Simulation summary

Measurements on PbFeO3 (charge-ordered orthorhombic perovskite superstructure, Cmcm) find an ordered moment of 3.8 μB (for Fe, 2 K, neutron powder diffraction). According to BLYP, PbFeO3 (lead iron oxide) (Pm-3m) has a mean density of states in a window of roughly ±0.2 eV centred on EF of 0.259 states/eV per atom, a spin polarization near the Fermi level of -19.73 % and a largest atomic spin magnetic moment of 2.623 μ_B.
At the PW91 level, CuZn2AlS4 (copper zinc aluminum sulfide) (I-42m) (remark: doubtful: it includes the strain energy of another functional's geometry) shows a heat of formation of -0.8 eV per atom.
According to GGA-PBE, intermetallic Zr9Fe7Ga14 (Fm-3m) has a largest atomic spin magnetic moment of 0.000 μ_B.
According to GGA-PBE, InGa2AlO6 (Cm) (+2% uniaxial strain along [001], other dimensions held) has an electron effective mass of 0.24 m0.
At the GGA-PBEsol level, intermetallic ScNb3 (P2/m) (-2% uniaxial strain along [100]) shows an a of 2.788 Å, a b-axis length of 4.703 Å, a length of lattice vector c of 5.640 Å, a ρ_calc of 7.359 g/cc, an avg. NN distance rNN of 2.788 Å and a shortest bond length from Nb to its first coordination sphere of 2.788 Å.
According to PET-OMat-S (machine-learned potential), CuScSTe (Pmm2) (-3% uniaxial strain along [001], other dimensions held) has a minimum optical phonon frequency ω_min at the Γ point (imaginary modes negative) of 84.60 1/cm.
At the PW91 level, intermetallic Co3Fe (Pm-3m) shows a mean density of states in a window of roughly ±0.2 eV centred on EF of 1.025 states/eV per atom, an average vF of 3.105 10⁵ m/s, a spin polarization near the Fermi level of -65.33 % and a largest atomic spin magnetic moment of 2.622 μ_B.
According to r2SCAN+SOC, a sheet of WO2 has an average in-plane Young's modulus of the sheet of 251.0 N/m.
When unstrained RbSrFe4As4 (1144, P4/mmm) is measured, the band gap is 0 eV (a metal, no gap). According to GGA-PBEsol, RbSrFe4As4 (rubidium strontium iron arsenide) (C2/m) (on the lattice of KSrFe4As4) has a calculated band gap Eg of 0.0 eV.
According to r²SCAN, β-Si3N4 (P6_3/m) (remark: doubtful: it includes the strain energy of another functional's geometry) has a ΔE (vs. P31c phase) of -3.37 meV/atom.
At the SCAN level, Pd2LiBi (Fm-3m) shows a mean density of states in a window of roughly ±0.2 eV centred on EF of 0.412 states/eV per atom and an average vF of 7.491 10⁵ m/s.
According to GGA-PBEsol, LaEuO3 (P3m1) has a ρ_calc of 7.491 g/cc, an avg. NN distance rNN of 2.368 Å, an a of 3.827 Å, a length of lattice vector c of 5.923 Å and a mean Eu-site bond distance (CN = 4) of 2.292 Å.